Crystal, Space group, System, experiment, Method, Remark, Result
ordered W0.75Mo0.25Si2, C2/m, under 2.5 GPa, -, DFT-PBEsol, -, calculated band gap 0.0 eV
manganese aluminate spinel, -, -2.4% biaxial strain parallel to (001), -, DFT-r2SCAN, -, volume 10 Å³ per atom
CdNi2O4, I41/a, -, -, DFT-PBEsol, -, magnetic moment 0.3 μB per atom
InAl2P3, P3m1, -1.2% biaxial strain in the (0001) plane, -, DFT-PBEsol, without LO-TO splitting, highest zone-center phonon 442 cm⁻¹
LuCsC2O6, C2/c, -1% strain applied along the [100] axis, -, DFT-r2SCAN, -, volume 15 Å³ per atom
FeCl3 (ferric chloride), -, freestanding sheet, -, rSCAN, not the ground state, magnetic moment 1.2 μB per atom
AgGaS2 (silver gallium sulfide), P-4m2, -, AgGaS2 (I-42d): volume = 21.30 Å³/atom (diffraction), PET-OMAD-S (machine-learned potential), -, volume 21 Å³ per atom
WPb3O5BrCl, Cmcm, -3% biaxial strain parallel to (010), -, DFT-PBE, -, volume 20 Å³ per atom
YCs2AsSe, P-6m2, -, -, DFT-PBE, doubtful: it includes the strain energy of another functional's geometry, formation energy -0.6 eV per atom
CuNb, P6_3/mmc, -, -, DFT-PBEsol, -, lattice constant a 3.975 Å; lattice constant c 4.661 Å; density 8.146 g/cm³; mean distance to the nearest neighbour 2.452 Å
AlGa5N6, Cm, -, -, DFT-PBE, -, calculated smallest direct gap 2.041 eV
NiZnPCl, I-4m2, under 3 GPa, -, DFT-r2SCAN, -, density of states within about 0.2 eV of the Fermi level 0.521 states/eV per atom
MoCrN2, P-3m1, -1.2% biaxial strain parallel to (0001), -, DFT-r2SCAN, doubtful, density of states within about 0.2 eV of the Fermi level 0.637 states/eV per atom; mean Fermi velocity 4.632 10⁵ m/s
GaInY2S6, P-6m2, under 16 GPa, -, PET-OMAD-S (machine-learned potential), -, volume 20 Å³ per atom
Al3PBiSb, P3m1, -, -, DFT-PBEsol, doubtful, shear modulus (Hill average) 24.72 GPa; Young's modulus (Hill average) 64.69 GPa; elastic constant C11 88.85 GPa; elastic constant C12 47.24 GPa; elastic constant C13 30.44 GPa; elastic constant C33 112.5 GPa
ordered Si0.5Ge0.5, P6_3/mmc, -, -, MS2, doubtful: it includes the strain energy of another functional's geometry, energy relative to the Imm2 structure 431.8 meV/atom
Sn2Al2Ba3, Immm, +2.4% biaxial strain parallel to (001), -, PET-OMat-S (machine-learned potential), -, "energy relative to the unstrained cell 7.372 meV/atom; mean in-plane stress, positive in tension 1.344 GPa"
Pb4C3Ge, P3m1, -, -, rev-vdW-DF2, -, density of states within about 0.2 eV of the Fermi level 0.289 states/eV per atom
Zn2TeS, P-4m2, -, -, DFT-r2SCAN, -, volume 24 Å³ per atom
Hf2YLaO7, Imma, +0.5% biaxial strain parallel to (100), -, SevenNet-l3i5 (machine-learned potential), -, "energy relative to the unstrained cell 0.651 meV/atom; mean in-plane stress, positive in tension 1.529 GPa"
GeHf5N8, Pm, -, -, DFT-PBE, -, static dielectric constant 15
InTiN2, P4/mmm, in the HfTiN2 lattice, -, DFT (LDA), -, bulk modulus 305 GPa
ordered W0.5Mo0.5S2, P-3m1, -0.5% biaxial strain parallel to (0001), -, PBE+D3(BJ), -, volume 17 Å³ per atom
CdAu2Gd2, P4/mbm, -, -, PBE+U, -, lattice constant a 7.991 Å; lattice constant c 3.846 Å